A germanium atom occupying an aluminum lattice site (site 2 of 2) in D022 titanium trialuminide (site fraction 1/27) was studied in SCAN, where its density of states within about 0.4 eV of the Fermi energy equals 0.393 states/eV per atom.
hcp magnesium metal [P63/mmc] was studied in r2SCAN (remark: doubtful), where its density of states within about 0.4 eV of the Fermi energy equals 0.333 states/eV per atom.
Within LDA, a free-standing 2D crystal of orthorhombic lanthanum tritelluride [Cmcm] (2 layers thick) (remark: doubtful) is found to have a density of states within about 0.2 eV of the Fermi energy of 0.255 states/eV per atom.
orthorhombic WHfO4(010) surface [Cmmm] (slab thickness = 3.5 Å) was studied in PBE, where its WF equals 4.6 eV.
Within RPBE, Sb substituting for Si (site 1 of 2) in HfZrSi2O8 [I-4m2] (1 in 6) is found to have a total spin moment per cell of 1 μ_B and a maximum site-projected spin moment of 0.338 μ_B.
Within RPBE, neutral antisite gallium on the arsenic sublattice (site 1 of 2) in tetragonal Ga4PAs3 [I-42m] (32-site supercell, all Δμ = 0 relative to the elemental phases) (remark: doubtful: it includes the strain energy of another functional's geometry) is found to have a ΔEf of 1.9 eV.
Within revPBE, monoclinic cadmium hafnate [Cm] is found to have an atomic volume of 13 Å³/atom.
tetragonal CoMnVSc(110) surface [P4mm] (slab thickness = 6.2 Å) was studied in AM05 (remark: doubtful), where its calculated band gap Eg equals 0.0 eV.
A phosphorus atom occupying a silicon lattice site in tetragonal Ge2SiC [P-4m2] (site fraction 1/8) was studied in r2SCAN, where its density of states within about 0.4 eV of the Fermi energy equals 0.124 states/eV per atom.
Experiment gives MoWS4 (alloy, P63/mmc) a band gap of 2.2 eV (1 layer, 300 K, scanning tunnelling spectroscopy). A free-standing 2D crystal of monoclinic MoWS4 [Pm] (2 layers thick) was studied in LDA, where its calculated band gap Eg equals 1.2 eV.
rhombohedral AuSbTe2 [R3m] was studied in PBEsol, where its density of states within about 0.4 eV of the Fermi energy equals 0.579 states/eV per atom.
Within PBEsol, a film with its surfaces parallel to the (110) planes of tantalum metal (~9 Å thick, outermost Ta replaced by Ti) is found to have a density of states within about 0.2 eV of the Fermi energy of 1.688 states/eV per atom, a spin polarization around the Fermi energy of 3.92 % and a maximum site-projected spin moment of 0.980 μ_B.
cubic Al4AsP3 [P-43m] was studied in LAK, where its hardness (Vickers, empirical estimate) equals 8.167 GPa, its longitudinal sound velocity vl (polycrystalline) equals 7.693 km/s, its isotropic aggregate VS equals 4.499 km/s and its θD^el equals 534.8 K.
orthorhombic PtCoSi2(010) surface [Pmc21] (slab thickness = 11.8 Å) was studied in r2SCAN, where its ⟨dNN⟩ equals 2.277 Å, its slab thickness between the outermost nuclei equals 10.55 Å and its minimum nearest-neighbour distance equals 2.240 Å.
Within MACE-MPA-0 (machine-learned potential), trigonal Al7BN8 [P3m1] is found to have a formation enthalpy of -1.3 eV/atom.
A free-standing 2D crystal of trigonal Ga2TeSe [P3m1] (4 layers thick) was studied in PBE+D3(BJ) (remark: doubtful), where its electron affinity χ equals 3.9 eV.
Within PBE+D3(BJ), an iodine atom occupying a selenium lattice site in trigonal NbTa3S7Se [P3m1] (site fraction 1/4) is found to have a unit-cell parameter a of 3.324 Å, a c lattice constant of 23.81 Å, an average of the 3 shortest interatomic distances from the doping site of 2.821 Å and a change in cell volume per atom of 1.687 %.
Within PBE+D3(BJ), neutral antisite sulfur on the antimony sublattice (site 2 of 3) in monoclinic InSb3S6 [Cm] (30-site supercell, all Δμ = 0 relative to the elemental phases) is found to have a ΔEf of 1.5 eV.
Within PBE, a neutral Si-on-Mo antisite in MoSi2 [Fmmm] (under +0.75% of biaxial strain in the (110) plane, 27-atom cell) is found to have a mean outward relaxation of the nearest neighbours around the defect of 0.038 Å and a maximum host-atom displacement of 0.056 Å.
The (11-20) surface of GePbCSn [P3m1] (8.1 Å film) was studied in PBEsol, where its valence band maximum below the vacuum level equals 4.5 eV.
Within HSE06, a zinc atom occupying a lithium lattice site (9-fold site) in hexagonal lithium phosphide (biaxial ε∥ = +2% on (0001), doping level 1/54) is found to have a calculated maximum gap around the Fermi energy of 0.822 eV, a calculated HOMO-LUMO gap of 0.000 eV and a maximum site-projected spin moment of 0.050 μ_B.
Within BLYP+D3, a neutral oxygen vacancy defect in γ-magnesium orthogermanate (28-site supercell, all Δμ = 0 relative to the elemental phases) (remark: doubtful: it includes the strain energy of another functional's geometry) is found to have a ΔEf of 4.5 eV.
Within MACE-MPA-0+D3(BJ) (machine-learned potential), rhombohedral InGaO3 [R-3] is found to have a formation enthalpy of -1.9 eV/atom.
Experiment gives Pt (Fm-3m) a bulk modulus of 275.3 GPa. fcc platinum was studied in PBE, where its bulk modulus K equals 249 GPa.
A free-standing 2D crystal of rhombohedral bismuth(III) telluride [R-3m] (2 layers thick) was studied in LDA, where its cleavage energy Ecl equals 0.4 J/m2.
thortveitite-type scandium disilicate(110) surface (slab thickness = 15.4 Å) was studied in PBE, where its electron affinity χ equals 3.2 eV.
Neutral antisite mercury on the selenium sublattice in trigonal HgCd2S2Se [P3m1] (biaxial ε∥ = +1.6%, (0001) plane in the ordered lattice's basis, cell size 24 atoms) was studied in HSE06, where its calculated maximum gap around the Fermi energy equals 1.333 eV and its calculated HOMO-LUMO gap equals 0.063 eV.
Within r2SCAN, rhombohedral GST124(10-11) surface (slab thickness = 11.2 Å) (remark: doubtful: it includes the strain energy of another functional's geometry) is found to have a surface energy of 0.2 J/m2.
rhombohedral Si2CGe [R3m] was studied in PET-MAD-S 1.6 (machine-learned potential), where its formation enthalpy equals 0.3 eV/atom.
Experimentally, DyAlO3 (Pnma) has an ordered moment of 8.2 μB (for Dy, 1.5 K). rhombohedral dysprosium aluminate [R-3c] was studied in PBE, where its maximum site-projected spin moment equals 4.900 μ_B.
The (001) surface of BiS2 [C2/m] (13.2 Å film) was studied in MACE-MPA-0 (machine-learned potential), where its surface energy equals 0.1 J/m2.
In the lab, AlSb (F-43m) shows an ionisation energy of 5.2 eV. Within PBE0@PBE, wurtzite aluminum antimonide(10-10) surface [P63mc] (slab thickness = 15.0 Å) is found to have a valence band maximum below the vacuum level of 5.5 eV.